crystal, space group, system, method, remark, result, experiment
tetragonal Ta₃Mn₂, "P4/mmm, no. 123", -, r2SCAN+DMFT at 600 K with a fixed double counting, -, sensitivity of the electrical resistivity to a factor-of-ten decrease in the assumed scattering rate 88 %, -
trigonal Ge₂Te₃, "P3̄1m, no. 162", -, rev-vdW-DF2, -, volume 29.5 A^3/atom, -
MgAlCrO₄ spinel, "Imma, no. 74", "temperature: 600, mass of: Cr, mass: 27.0", "Boltzmann equation in r2SCAN+U, with Cr's mass set to 27", -, "average frequency-normalised phonon broadening at 600 K from Boltzmann transport in r2SCAN+U with a modified mass for one element 1.34 %; κC/(κP + κC) at T = 600 K (phonon BTE, r2SCAN+U, mass substitution on one element) 5.44 %; proportion of heat-carrying phonon scattering caused by 4-phonon interactions at 600 K (Peierls-Boltzmann equation, r2SCAN with a Hubbard U correction, one element assigned a different mass) 5.9 %; κ-weighted median phonon MFP at 600 K with mass substitution on one element (Boltzmann transport, r2SCAN with Hubbard U) 38.7 nm", -
monoclinic LaP₅, "P2₁/m, no. 11", -, r2SCAN meta-GGA, -, total magnetic moment per atom 0.00 Bohr magnetons per atom, -
tetragonal Gd₅Ni₂Sb, "I4/mcm, no. 140", -, r2SCAN+rVV10, -, volume 24.8 A^3/atom, -
orthorhombic ZnCrN₂, "Pna2₁, no. 33", -, "r2SCAN, harmonic", -, phonon cutoff frequency from r2SCAN 679 cm⁻¹; softest cell-doubling zone-boundary phonon in r2SCAN (imaginary frequencies given as negative) 86 cm⁻¹; r2SCAN ratio of the top to the bottom of the first phonon gap (1 if gapless) 1.29; harmonic vibrational heat capacity per unit volume at 298 K calculated with r2SCAN 2.748 MJ/(m³·K), -
monoclinic GaAlO₃, "C2/m, no. 12", -, r2SCAN meta-GGA, -, bulk modulus 194 GPa, -
cubic K₃SbTe₃, "P2₁3, no. 198", -, HSE06 hybrid DFT, -, theoretical direct gap Eg^dir 2.42 eV, -
cubic Sc₂RhGa, "Fm3̄m, no. 225", spin-orbit: if heavy, r2SCAN meta-GGA, -, "300 K resistivity of 8-nm-wide square nanowires from r2SCAN, corrected for spin-orbit interaction where applicable 31.1 μΩ-cm", -
rhombohedral CuGeO₃, "R3̄, no. 148", -, r2SCAN+U, -, theoretical direct gap Eg^dir 2.63 eV, "band gap = 3.47 eV (dehydrated dioptase type, powder, 300 K, UV-VIS reflectance)"
tetragonal MgCdTe₂, "I4̄2d, no. 122", -, r2SCAN meta-GGA, -, heat of formation -0.81 eV/atom, -
Pt2GaSb, P-6m2, -, r2SCAN+rVV10, -, volumetric mass density 12.95 g cm⁻³; energy relative to competing phases 52 meV atom⁻¹; atomization energy per atom 5.05 eV/atom; density of states at the Fermi energy 0.35 per eV per atom, -
AlGeSe, R-3m, -, "G0W0 from r2SCAN, with spin-orbit coupling where it matters, averaged at 300 K, over all directions", -, G₀W₀ mean hole effective mass mh* 0.278 m₀, -
Heusler Co2TiAl, Fm-3m, -, r2SCAN meta-GGA, -, modulus of rigidity 123 GPa; Young modulus 299 GPa, -
cubic PtGeTe, "P2₁3, no. 198", -, "AMSET without the carriers' screening of phonons (r2SCAN's bands fitted to HSE06's, with spin-orbit coupling)", -, thermoelectric power from AMSET for 10¹⁹ electrons/cm³ at 600 K -442 μV/K; Fröhlich scattering rate for electrons in the pristine material at 600 K 22.8 per ps; Fröhlich scattering fraction for electrons in the impurity-free crystal at 600 K 85 %; n-type electrical conductivity from AMSET at a carrier density of 10¹⁹ cm⁻³ and T = 600 K 114 S/cm, -
orthorhombic CsHoCdTe₃(010) slab, "Cmcm, no. 63", -, r2SCAN+rVV10, may be polar, surface formation energy 0.64 J m⁻², -
cubic TbS, "Pm3̄m, no. 221", -, DFT (PBEsol), -, heat of formation -1.81 eV/atom, -
orthorhombic Ca₂Si(001) slab, -, -, r2SCAN meta-GGA, -, valence band maximum below the vacuum level 2.68 eV, -
cubic Ca₄Ta₆O₁₉, "I23, no. 197", -, DD-r2SCANH with spin-orbit coupling, -, theoretical band gap Eg 5.37 eV, -
Hf8N5, P-4m2, -, r2SCAN meta-GGA, -, modulus of rigidity 91 GPa; Young modulus 240 GPa, -
Sc2Zr3N4, C2/m, -, r2SCAN meta-GGA, -, modulus of rigidity 131 GPa; Young modulus 321 GPa, -
tetragonal GeNbO₄, "I4₁/amd, no. 141", -, HSE06 hybrid DFT, -, theoretical band gap Eg 1.90 eV, -
rhombohedral YSc₃Ni₄, "R3̄m, no. 166", -, r2SCAN meta-GGA, -, volumetric mass density 5.75 g cm⁻³; energy relative to competing phases 33 meV atom⁻¹; atomization energy per atom 4.76 eV/atom; density of states at the Fermi energy 0.64 per eV per atom, -
tetragonal HfMn₂Ga₅, "I4/mmm, no. 139", -, r2SCAN meta-GGA, -, theoretical band gap Eg 0.00 eV, -